Simulation summary

Q: What does GGA-PBEsol give for Zn2LaSrSi2 [P-3m1]?
A: The volume is 22.4 Å³/atom.

Task: estimate the GGA-PBEsol result for Al2Ga2BAs5 [R3m] (-2.4% uniaxial strain parallel to [0001]).
Answer: volume 20.7 Å³/atom

Q: What does r2SCAN meta-GGA give for WCrO6 [P4/nmm] (at 10 GPa)?
A: The volume is 12.5 Å³/atom.

Q: What does HSE06 hybrid DFT give for GaAgY [C2/m]?
A: The volume is 21.3 Å³/atom.

Q: What does PET-MAD-S 1.6 (machine-learned potential) give for Nb2SiC [P6_3/mmc]?
A: The volume is 13.9 Å³/atom.

Q: What does GGA-PBEsol give for USn3 [P4/mmm] (+3% biaxial strain in the (110) plane)?
A: The volume is 24.6 Å³/atom.
Experimentally, unstrained USn3 (Pm-3m) has a volume of 24.49 Å³/atom (diffraction).

Q: What does r2SCAN meta-GGA give for PdCoY2C [P4/mmm] (-1% biaxial strain parallel to (001))?
A: The volume is 17.3 Å³/atom.

Task: estimate the PET-OMAD-S (machine-learned potential) result for Cu3Sn2Sb [P4/mmm].
Answer: volume 18.1 Å³/atom

Task: estimate the PET-OMat-S (machine-learned potential) result for Ta8N [P4_2/mnm].
Answer: volume 16.8 Å³/atom

Q: What does DFT-LDA give for rhombohedral S [R-3]?
A: The volume is 20.0 Å³/atom.
In experiments on it, the volume is 23.56 Å³/atom (183 K, diffraction).

Q: What does DFT-LDA give for TiSi2O6 [C2]?
A: The volume is 13.7 Å³/atom.

Task: estimate the MACE-MPA-0 (machine-learned potential) result for PdRhMo6 [Pm-3].
Answer: volume 15.6 Å³/atom

Q: What does SevenNet-0+D3(BJ) (machine-learned potential) give for C4H20Cl6Ir2O6 [P-1] (+1.6% biaxial strain parallel to (001))?
A: The volume is 11.2 Å³/atom.

Task: estimate the MACE-MPA-0 (machine-learned potential) result for BiFePb2O6 [Fm-3m].
Answer: volume 14.1 Å³/atom

Q: What does DFT-LDA give for NiGa3 [P42/mnm]?
A: The volume is 15.2 Å³/atom.

Task: estimate the AM05 result for Cu3SbSe4 [I-42m] (-1% uniaxial strain parallel to [001]).
Answer: volume 22.7 Å³/atom
Measurements on unstrained Cu3SbSe4 (I-42m) find a volume of 22.59 Å³/atom (diffraction).

Task: estimate the PET-OMat-S (machine-learned potential) result for Ca2Cu3As [R-3m].
Answer: volume 18.1 Å³/atom

Task: estimate the r2SCAN meta-GGA result for Al4Cu2Ag [R-3m] (under an applied pressure of 6 GPa).
Answer: volume 14.1 Å³/atom

Q: What does MACE-MPA-0 (machine-learned potential) give for CrFe5Al4 [P4/mmm]?
A: The volume is 11.6 Å³/atom.

Q: What does MS1 give for ordered AuCd0.5Zn0.5 [I4/mmm] (remark: doubtful: it relaxed to a cell whose proportions differ from the given one's by over 8%)?
A: The volume is 16.9 Å³/atom.

Task: estimate the vdW-DF3-opt1 result for KNbS3 [Amm2].
Answer: volume 23.1 Å³/atom

Task: estimate the r2SCAN meta-GGA result for Y5As4Te [Immm].
Answer: volume 25.6 Å³/atom

Q: What does GGA-PBEsol give for InAl3La4O12 [P-1]?
A: The volume is 11.6 Å³/atom.

Task: estimate the vdW-DF2 result for Al2Ga5P3Sb4 [R3m] (+2% biaxial strain parallel to (0001)).
Answer: volume 28.9 Å³/atom